Computed values

Formula  Symmetry  Case  Method  Result  expt.
O5 Ta2  Cmmm  Y-on-Ta substitution, 1 in 8  HSE06 hybrid DFT  calculated largest energy gap near the Fermi level 2.990 eV; calculated energy separation between the highest filled and lowest empty states 0.184 eV; net μ_spin per cell 2 μ_B; largest single-site spin moment (m_max) 0.558 μ_B  undoped O5 Ta2 (phase not stated): band gap 3.9 eV
MgZn2O3  I4/mmm  Al substituting for Zn, 25% Al  DFT-LDA  calculated largest energy gap near the Fermi level 0.856 eV; calculated energy separation between the highest filled and lowest empty states 0.000 eV  MgZn2O3 (alloy, P63mc): band gap 3.99 eV (film, optical transmission)